Computed values

We ran PET-OMAD-S (machine-learned potential) on Nb3Ir2 in #123 and found that its formation energy is -0.4 eV atom⁻¹.

Experiment gives TaSi2 (hexagonal, P6222) a formation enthalpy of -28.5 kcal/mol (298 K). When TaSi2 in #62 is calculated with DFT (r2SCAN), the formation energy is -0.4 eV atom⁻¹.

When MnNiP in #129 is calculated with WC, the formation energy is -0.6 eV atom⁻¹.

In experiments on VF3 (R-3c), the formation enthalpy is -1263 kJ/mol (quoted experimental enthalpy). When VF3 in #12 is calculated with r2SCAN+D3(BJ), the formation energy is -3.1 eV atom⁻¹.

When MnCu2Sb in Fm-3m is calculated with DFT (LDA) (remark: doubtful: it includes the strain energy of another functional's geometry), the formation energy is 0.4 eV atom⁻¹.

When NaCaYF6 in #143 is calculated with DFT (LDA) (remark: doubtful: it includes the strain energy of another functional's geometry), the formation energy is -4.0 eV atom⁻¹.

We ran SCAN on K2N2Cl in C2/m (remark: doubtful: it includes the strain energy of another functional's geometry) and found that its formation energy is -1.0 eV atom⁻¹.

We ran DFT-PBEsol on LaIrSn2 in #63 and found that its formation energy is -0.7 eV atom⁻¹.

We ran rMS-RPBEl on Ti4Ga2GeC in P-3m1 (remark: doubtful: it includes the strain energy of another functional's geometry) and found that its formation energy is -0.6 eV atom⁻¹.

When Ag2Al3 in #139 is calculated with hybrid DFT (HSE06), the formation energy is 0.0 eV atom⁻¹.

When GeSe2 (phase not stated) is measured, the formation enthalpy is -90 kJ/mol (298 K). When GeSe2 in P63/mmc is calculated with r2SCAN+rVV10, the formation energy is 0.1 eV atom⁻¹.

When GaAl3As2P2 in #6 is calculated with LAK, the formation energy is -0.6 eV atom⁻¹.

When Co2AuSn4 in R-3m is calculated with DFT-PBEsol, the formation energy is -0.2 eV atom⁻¹.

We ran DFT-PBEsol on GeSiO4 in #5 and found that its formation energy is -2.3 eV atom⁻¹.

We ran DFT (LDA) on LaCuSeSO8 in P3m1 (remark: doubtful: it includes the strain energy of another functional's geometry) and found that its formation energy is -1.8 eV atom⁻¹.

When Cd2Mg2SeTe3 in P3m1 is calculated with DFT (r2SCAN), the formation energy is -0.9 eV atom⁻¹.

We ran MACE-MPA-0 (machine-learned potential) on HfSeI2 in R3m and found that its formation energy is -0.6 eV atom⁻¹.

When Y3PtLi2 in #164 is calculated with DFT-PBEsol, the formation energy is -0.4 eV atom⁻¹.

When Ruddlesden–Popper K2SrTa2O7 is calculated with SevenNet-0 (machine-learned potential), the formation energy is -2.8 eV atom⁻¹.

We ran PET-OMat-S (machine-learned potential) on Li4CoN2 in Immm and found that its formation energy is -0.3 eV atom⁻¹.

When Ni2Au2In3Sn in #25 is calculated with PET-OMat-S (machine-learned potential), the formation energy is -0.1 eV atom⁻¹.

We ran SevenNet-l3i5 (machine-learned potential) on Al2SbAs in #187 and found that its formation energy is -0.1 eV atom⁻¹.

We ran optB88-vdW on Hg4As3P5 in P1 (remark: doubtful: it includes the strain energy of another functional's geometry) and found that its formation energy is 0.1 eV atom⁻¹.

We ran TM on Nb2Co8NiGa in #156 (remark: doubtful: it includes the strain energy of another functional's geometry) and found that its formation energy is -0.1 eV atom⁻¹.